Simulation summary

Q: What does r²SCAN give for monoclinic AuO$_{2}$Pd (C2/m, #12)?
A: The calculated energy band gap is 0.00 eV.

Q: What does mBEEF give for tetragonal CoLaSb$_{2}$ (P4/nmm, #129)?
A: The calculated energy band gap is 0.00 eV.

Q: What does r²SCAN give for tetragonal BaGaInMg$_{2}$ (I4mm, #107)?
A: The calculated energy band gap is 0.00 eV.

Q: What does PBEsol+SOC give for hexagonal CCsFO$_{3}$Pb (P$\bar{6}$m2, #187) (biaxially strained by +1% in the (0001) plane)?
A: The calculated energy band gap is 2.79 eV.
Experimentally, unstrained CCsFO3Pb (P-6m2) has an optical gap of 4.15 eV (at an unstated temperature, by UV-visible diffuse reflectance).

Task: estimate the r²SCAN result for monoclinic C$_{2}$LiS$_{2}$ (C2/m, #12).
Answer: calculated energy band gap 1.23 eV

Task: estimate the HSE06+D3(BJ) result for monoclinic S$_{2}$SeSn$_{2}$Te (Pm, #6).
Answer: calculated energy band gap 0.47 eV

Q: What does HSE give for rhombohedral CdPb$_{3}$S$_{4}$ (R$\bar{3}$m, #166)?
A: The calculated energy band gap is 1.15 eV.

Q: What does HISS give for orthorhombic OScSe (Cmce, #64) (remark: doubtful)?
A: The calculated energy band gap is 0.76 eV.